Simulation summary

Cd3Zn2STe4 (Cm), pressurized to 1 GPa by HSE → electron band mass 0.12 mₑ
Ir2CdGa (Fm-3m) by PET-MAD-S 1.6 (machine-learned potential) → GH 64.59 GPa, Hill-averaged Young's modulus 172.5 GPa, elastic stiffness coefficient c11 278.0 GPa, elastic stiffness coefficient c12 122.8 GPa, elastic stiffness coefficient c44 57.14 GPa, Poisson's ratio νH in the Hill approximation 0.335
InGaAlAs3 (P3m1) by SCAN → electron band mass 0.04 mₑ
BaIn2O4 (P2_1/m), -1.6% isotropic strain within the (100) plane by TPSSh → calculated direct band gap 3.502 eV [measured: unstrained BaIn2O4 (monoclinic, P21/c): band gap = 2.8 eV (powder, diffuse reflectance)]
DyCuPb (F-43m) by r²SCAN → electronic DOS in a window of about ±0.4 eV centered on the Fermi energy 1.487 states/eV per atom, electron spin polarization in an energy window around EF -87.38 %, maximum site-projected spin moment 4.809 μ_B
Zr2VNi3 (R-3m) by r²SCAN → electronic DOS in a window of about ±0.2 eV centered on the Fermi energy 1.216 states/eV per atom
hexagonal β-CuCNS, under +2.25% shear between [0001] and [11-20] by PBEsol+D3(BJ) → electron band mass 0.83 mₑ
URuGa (P-62m), under uniaxial strain of +1.5% in the [0001] direction by GGA-PBEsol → volume per atom 17.5 Å^3/atom
Nb4GaC2 (R-3m), under uniaxial strain of +2% in the [11-20] direction, other dimensions fixed by HSE → electronic DOS in a window of about ±0.2 eV centered on the Fermi energy 0.343 states/eV per atom
Au2NiSn (R3m) by GGA-PBEsol → electronic DOS in a window of about ±0.2 eV centered on the Fermi energy 0.545 states/eV per atom, avg. Fermi velocity vF 6.223 10⁵ m/s
Cd2Zn5Se7 (R3m) by MACE-MPA-0 (machine-learned potential) → bulk modulus K 50 GPa
Cs2BaSrTe2F2 (P4mm), at 4.5 GPa by evGW0@PBEsol → calculated energy gap 2.44 eV
RbTlCu2H4 (F-43m), on the lattice of RbKCu2H4 by r2SCAN-L → electron band mass 0.40 mₑ
YSc2Al3N6 (Cm) by GGA-PBEsol → calculated energy gap 0.76 eV
CoNi7Si2Ge2 (Pm), +2% biaxial strain in the (010) plane by r²SCAN → cell length a 5.167 Å, b 3.625 Å, lattice parameter c 7.244 Å, crystallographic density Dx 8.215 g/cm³, average nearest-neighbor distance 2.323 Å, distance from germanium to the closest atom in its first coordination shell 2.341 Å
Au3CuInBi (P3m1) by HSE → electronic DOS in a window of about ±0.2 eV centered on the Fermi energy 0.313 states/eV per atom
Fe2Co2Ni5Au3 (Cm) by HSE (remark: doubtful: it includes the strain energy of another functional's geometry) → ΔHf -0.06 eV per atom
Y2Si2O7 (Fd-3m), +1% uniaxial strain along [110] by r²SCAN → volume per atom 10.2 Å^3/atom [measured: unstrained Y2Si2O7 (C2/m): volume = 12.91 Å³/atom (100 K, diffraction)]
V2Al (Fmmm) by GGA-PBEsol → volume per atom 13.6 Å^3/atom
MgPb3S2SeTe (I4mm) by HSE → calculated direct band gap 1.095 eV
Sr2CuP2O8 (C2/m) by optB88-vdW (remark: doubtful) → volume per atom 14.4 Å^3/atom
Ta3MoSe8 (Imm2), -1% uniaxial strain along [100] by r2SCAN+D3(BJ) → electronic DOS in a window of about ±0.4 eV centered on the Fermi energy 0.554 states/eV per atom, E_strained − E_unstrained 1.124 meV/atom, uniaxial normal stress (compression negative) -1.597 GPa
USn3 (Pm-3m) by PBEsol+SOC (remark: not the ground state; doubtful) → maximum site-projected spin moment 0.866 μ_B
Cs2Cd2PBi (P4mm) by HSE12 → calculated energy gap 0.64 eV
CoPtAs (F-43m) by GGA-PBEsol → Debye temperature from elastic constants 175.2 K
ZrPt2In (P4_2/mmc) by r²SCAN → ΔHf -0.80 eV per atom
LuSbO3 (R3m) by PBEsol+D3(BJ) → electron band mass 0.64 mₑ
TiPt2Al (P4/mmm) by EAM (force field) (remark: doubtful: it relaxed to a cell whose proportions differ from the given one's by over 8%; without LO-TO splitting) → highest-frequency Γ mode without LO–TO splitting 276 cm⁻¹
Sr3V2O8 (R-3m), +1.5% biaxial strain in the (0001) plane by r2SCAN-L → electron band mass 2.21 mₑ
Nb11Mo (Immm) by r²SCAN → crystallographic density Dx 8.698 g/cm³, average nearest-neighbor distance 2.823 Å, cell length a 4.633 Å, b 6.584 Å, lattice parameter c 13.99 Å, Nb-site bond distance averaged over the first neighbor shell 2.944 Å
ICl3 (iodine(III) chloride) (P-1) by TASK (remark: doubtful) → electron band mass 1.01 mₑ
Ca2CrNbO6 (C2/m) by MACE-MPA-0+D3(BJ) (machine-learned potential) (remark: without LO-TO splitting) → highest-frequency Γ mode without LO–TO splitting 815 cm⁻¹